DFT results

Q: What does rVV10 give for a two-dimensional (2D) nanosheet of VTeSe4 (space group No. 12) (layer count 4)?
A: The work function is 5.53 eV.

Q: What does LAK give for Al5Ga3P2Sb6 (space group Pm) (remark: doubtful: it includes the strain energy of another functional's geometry)?
A: The enthalpy of formation is -0.28 eV per atom.

Task: estimate the hybrid DFT (HSE06) result for the (010) surface plane of Cu2NiRh (space group No. 12) (film 5.1 angstroms in thickness).
Answer: net magnetization 0.49 Bohr magnetons per atom

Task: estimate the r2SCAN-L result for the point defect Hf_Fe (next to 4 Fe and 4 Si) in gupeiite (Fe3Si) (1/24 substitution).
Answer: electronic density of states near the Fermi level (within about 0.4 eV) 0.787 states/eV per atom, spin polarisation of the electronic states near the Fermi level -26.86 %, total spin moment ms of the cell 44.81 μ_B and highest spin magnetic moment among all atomic sites 2.535 μ_B

Q: What does DFT (r2SCAN) give for Ni4TiZrHfAsP3 (space group No. 6)?
A: The mean interatomic distance between arsenic and its 4 nearest neighbouring atoms is 2.406 Å and the mean interatomic distance between phosphorus and its 4 nearest neighbouring atoms is 2.315 Å.

Q: What does r2SCAN+D3(BJ) give for the point defect v_Mo (q = 0) (next to 4 S and 2 Se) in Mo3TiS7Se (space group No. 6) (simulation box of 24 atoms)?
A: The average outward displacement of the defect's nearest neighbors is 0.044 Å and the maximum host-atom displacement is 0.442 Å.

Task: estimate the DFT (r2SCAN) result for the (100) surface plane of CuPd2Ca2 (space group No. 71) (film 4.2 angstroms in thickness).
Answer: mean distance to the closest neighbouring atom 2.613 Å, film thickness measured between the outermost atomic centers 2.680 Å and separation of the closest pair of atoms 2.437 Å

Q: What does GAM give for the point defect B_i (q = 0) in USiSe (space group No. 139) (simulation box of 30 atoms)?
A: The electronic density of states near the Fermi level (within about 0.4 eV) is 1.489 states/eV per atom, the spin polarisation of the electronic states near the Fermi level is 80.09 %, the total spin moment ms of the cell is 22.47 μ_B and the highest spin magnetic moment among all atomic sites is 2.210 μ_B.

Q: What does v2-sregTM give for AuSb (space group Fm-3m)?
A: The electronic density of states near the Fermi level (within about 0.4 eV) is 0.482 states/eV per atom.

Task: estimate the hybrid DFT (HSE06) result for Ba2Sb2AsP3 (space group P1) (remark: doubtful: it includes the strain energy of another functional's geometry).
Answer: enthalpy of mixing ΔH_mix from the C2/m end members BaSbAs2 and BaSbP2 6.258 meV/atom

Q: What does hybrid DFT (HSE06) give for the point defect Mn_Sn in SnSb2Te4 (space group No. 166) (1/4 substitution) (remark: doubtful: it includes the strain energy of another functional's geometry)?
A: The ΔE_sub is -0.71 eV.

Q: What does PBE0-1/3 give for SnSSe (space group No. 24)?
A: The calculated largest energy gap near the Fermi level is 3.921 eV and the calculated E_LUMO − E_HOMO is 3.921 eV.
Experiment gives SnSSe (alloy, P-3m1) a band gap of 1.59 eV (nanostructure, diffuse reflectance).

Q: What does PET-OMAD-S+D3(BJ) (machine-learned potential) give for VCu3STe3 (space group No. 160)?
A: The bulk elastic modulus is 43 GPa.

Task: estimate the DD-PBE0 result for CuGd2RbS4 (space group No. 63).
Answer: calculated largest energy gap near the Fermi level 1.643 eV, calculated E_LUMO − E_HOMO 1.643 eV and highest spin magnetic moment among all atomic sites 6.832 μ_B

Q: What does DFT (r2SCAN) give for GdB2 (space group No. 191)?
A: The electronic density of states near the Fermi level (within about 0.2 eV) is 0.387 states/eV per atom, the mean Fermi speed is 5.098 10⁵ m/s, the spin polarisation of the electronic states near the Fermi level is -36.42 % and the highest spin magnetic moment among all atomic sites is 6.917 μ_B.

Q: What does r2SCAN+SOC give for the (10-11) surface plane of Nb5Ta2 (space group No. 166) (film 7.9 angstroms in thickness)?
A: The surface energy per unit area is 2.62 J/m².